Sr2ZnP2 in Cmc21 by HSE -> calculated energy gap 1.54 eV
Al2CS in I-42d, tetragonal by HSE -> calculated energy gap 2.51 eV
Sc2GeTe4 in R-3m by HSE -> calculated energy gap 1.07 eV
Sr16MgZn7P16 in P1, triclinic by HSEsol -> calculated energy gap 1.52 eV
NaCuZrSe3 in Pnma, orthorhombic by HSE -> calculated energy gap 1.03 eV; vs observed: optical gap = 1.0 eV (at an unstated temperature, by diffuse reflectance, on a powder)
Mn2Se3 in R-3 by r²SCAN -> calculated energy gap 0.00 eV
C40 chromium disilicide in P6_222, hexagonal by r2SCANh -> calculated energy gap 1.23 eV; vs observed: band gap = 0.35 eV (C40 hexagonal, indirect)
tri-alpha-PbO2-type zinc tantalate by HSE -> calculated energy gap 5.57 eV; vs observed: band gap = 4.36 eV
CsBiTe2 in R-3m by HSE -> calculated energy gap 1.59 eV
rock-salt yttrium monosulfide in Fm-3m, cubic, no spin by r2SCAN+rVV10 -> calculated energy gap 0.00 eV; vs observed: YS (Fm-3m): band gap = 0 eV (a metal, no gap)
NiIrF6 in R-3, rhombohedral by r²SCAN -> calculated energy gap 0.49 eV
Ca8Y7Bi8SbSe32 in C2/m, monoclinic by HSEsol -> calculated energy gap 1.60 eV
BeCdGe2As4 in I-4 by HSE -> calculated energy gap 1.02 eV
Zr4BN3 in Pm-3m by r2SCAN+rVV10 -> calculated energy gap 0.00 eV
NaAl5Ti2O12 in Pbam, orthorhombic by HSE -> calculated energy gap 4.61 eV
Ca12IrV7O32 in P1 by HSE -> calculated energy gap 2.78 eV